CaPb2Te3 (Immm) by HSE06 → calculated band gap Eg 1.64 eV
ZrAgGe (P4/nmm) by vdW-DF2 (remark: doubtful: it includes the strain energy of another functional's geometry) → ΔEf -0.18 eV per atom
CoAu3In3Sn (Pmm2), ferromagnetic by PBEsol → unit-cell parameter a 3.507 Å, unit-cell parameter b 4.279 Å, c-axis length 10.33 Å, D_calc 11.92 g/cc, ⟨dNN⟩ 2.733 Å
Sn2ZnO3 (P2_1/m) by r²SCAN+rVV10 → cell volume per atom 17.2 Å³/atom
NaSbV4O12 (P-1), +3% biaxial strain in the (001) plane, other dimensions held by vdW-DF-cx (remark: doubtful) → directionally averaged hole effective mass (harmonic mean) 4.697 m_e
Sc2NiAlO6 (R3) by v2-sregTM → DOS within ~0.2 eV of EF 0.412 states/eV per atom, degree of spin polarisation around EF 100 %, largest atomic spin magnetic moment 0.897 μ_B
NaAgZnSnS4 (I-4), +1% equibiaxial strain in (100) by r²SCAN → cell volume per atom 23.8 Å³/atom
kyanite (Al2SiO5), -3.6% equibiaxial strain in (100) by r²SCAN → unit-cell parameter a 5.660 Å, unit-cell parameter b 6.866 Å, c-axis length 7.568 Å, D_calc 3.872 g/cc, ⟨dNN⟩ 1.693 Å, shortest Al nearest-neighbour distance 1.779 Å [expt.: Al2SiO5 (P-1): a = 7.126, b = 7.852, c = 5.572 Å (single crystal, single-crystal X-ray diffraction, on the paper's own axes); unstrained Al2SiO5 (kyanite, P-1): density = 3.61 g/cm³ (specific gravity of mineral)]
PdPt2Si4 (R-3m), -2.4% biaxial strain in the (0001) plane by rSCAN → DOS within ~0.2 eV of EF 0.320 states/eV per atom
C15 LaFe2 (Fd-3m) by SevenNet-l3i5 (machine-learned potential) → isotropic shear modulus μ (Hill approximation) 16.32 GPa, aggregate Young's modulus Y (VRH) 46.46 GPa, C11 116.1 GPa, C12 93.77 GPa, C44 21.02 GPa, isotropic Poisson ratio (VRH) 0.423
Bi4Te3S3 (Cm) by r²SCAN-L (remark: doubtful: it includes the strain energy of another functional's geometry) → ΔEf -0.31 eV per atom
MgHgS2 (Cm) by LDA (remark: doubtful: it includes the strain energy of another functional's geometry) → ΔEf -0.89 eV per atom